{"formula": "C16H13Br2NO", "sg": "#11", "xc": "r²SCAN", "r²SCAN bandgap excluding SOC [eV]": 2.27}
{"formula": "Cs2NaSbCl6 double perovskite", "sg": "#225", "xc": "r²SCAN", "r²SCAN bandgap excluding SOC [eV]": 3.38}
{"formula": "GaN", "sg": "#136", "xc": "r²SCAN", "r²SCAN bandgap excluding SOC [eV]": 2.34, "measured": "GaN (P63mc): band gap = 3.4 eV (bulk)"}
{"formula": "Li3AcP2", "sg": "P-3m1", "xc": "r²SCAN", "r²SCAN bandgap excluding SOC [eV]": 1.05}
{"formula": "CsBeAuS2", "sg": "Cmme", "xc": "r²SCAN", "r²SCAN bandgap excluding SOC [eV]": 1.61}
{"formula": "C7HClKNO4", "sg": "#14", "xc": "r²SCAN", "r²SCAN bandgap excluding SOC [eV]": 1.70}
{"formula": "trigonal Cs3Bi2Br9", "xc": "r²SCAN", "r²SCAN bandgap excluding SOC [eV]": 2.78, "measured": "optical gap = 2.58 eV (layered vacancy-ordered triple perovskite, powder, 300 K, diffuse reflectance)"}
{"formula": "YAgSnS3", "sg": "#62", "xc": "r²SCAN", "r²SCAN bandgap excluding SOC [eV]": 1.86}
{"formula": "CaYAgS3", "sg": "C2/m", "xc": "r²SCAN", "r²SCAN bandgap excluding SOC [eV]": 0.99}
{"formula": "NbI2F2", "sg": "#71", "xc": "r²SCAN", "r²SCAN bandgap excluding SOC [eV]": 1.94}
{"formula": "Cs2CaCu2Cl6", "sg": "#12", "xc": "r²SCAN", "r²SCAN bandgap excluding SOC [eV]": 2.95}
{"formula": "C13H12BrN3O4", "sg": "#9", "xc": "r²SCAN", "r²SCAN bandgap excluding SOC [eV]": 2.87}
{"formula": "Zn2Si2AsP3", "sg": "#5", "xc": "r²SCAN", "r²SCAN bandgap excluding SOC [eV]": 1.49}
{"formula": "RbK2NpO5", "sg": "Immm", "xc": "r²SCAN", "r²SCAN bandgap excluding SOC [eV]": 1.36}
{"formula": "Na2Te", "sg": "Fm-3m", "xc": "r²SCAN", "r²SCAN bandgap excluding SOC [eV]": 2.71}
{"formula": "C4H12AgNS5", "sg": "#9", "xc": "r²SCAN", "r²SCAN bandgap excluding SOC [eV]": 1.99}